Calculated properties

Y2Sc4InGaN8 (No. 42) by PBEsol → volume 12.0 Å³ per atom
HfSn2SiO8 (No. 47) by PBEsol → volume 11.3 Å³ per atom
WAu (No. 221) by PBE → volume 16.9 Å³ per atom
Ta3W3C5 (No. 8) by optB88-vdW → volume 11.6 Å³ per atom
WMoC (No. 160) by PBE → volume 12.5 Å³ per atom
SnGeSi8C10 (C222) by PBE → volume 11.2 Å³ per atom
Sc3Ga5BAl3N12 (No. 157) by r2SCAN → volume 11.3 Å³ per atom
cubic perovskite KMnF3 (No. 221) by PET-OMat-S+D3(BJ) (machine-learned potential) → volume 15.2 Å³ per atom; vs experiment: volume 14.68 Å³/atom (240 K, diffraction)
rock salt YP by LDA → volume 21.4 Å³ per atom; vs experiment: volume 22.69 Å³/atom (diffraction)
Fe4MnPdPt2Ni8 (No. 42) by PET-OMat-S (machine-learned potential) → volume 12.2 Å³ per atom
GaBNP (No. 187) by r2SCAN+rVV10 → volume 15.2 Å³ per atom
GaAlP2 (No. 160) by PET-OMat-S+D3(BJ) (machine-learned potential) → volume 20.2 Å³ per atom
Sr2TiSnO6 (No. 87) by PBEsol → volume 12.5 Å³ per atom
cubic SrTiO3 by PET-MAD-S 1.6+D3(BJ) (machine-learned potential) → volume 11.8 Å³ per atom; vs experiment: volume 11.91 Å³/atom (diffraction)
W2Ta (P-3m1) by EAM (force field) → volume 16.5 Å³ per atom
HfZr2TiSi3Ge (Pm) by PET-OMAD-S (machine-learned potential) → volume 16.8 Å³ per atom
BAlP2 (No. 160) by MACE-MPA-0 (machine-learned potential) → volume 16.1 Å³ per atom
CdSnSb2 (P3m1) by optB88-vdW → volume 37.3 Å³ per atom
MnFeAlGaF10 (No. 8) by r2SCAN+rVV10 → volume 11.9 Å³ per atom
Hg5S3Se2 (No. 160) by Stillinger-Weber (force field) → volume 26.3 Å³ per atom
TaVF (Cm) by LDA → volume 12.9 Å³ per atom
SnGeSi4O12 (No. 5) by PBE+D3 → volume 13.4 Å³ per atom
Pb2ZrSnO6 (No. 99) by SevenNet-0 (machine-learned potential) → volume 14.7 Å³ per atom
rhombohedral InSe by MACE-MPA-0+D3(BJ) (machine-learned potential) → volume 30.2 Å³ per atom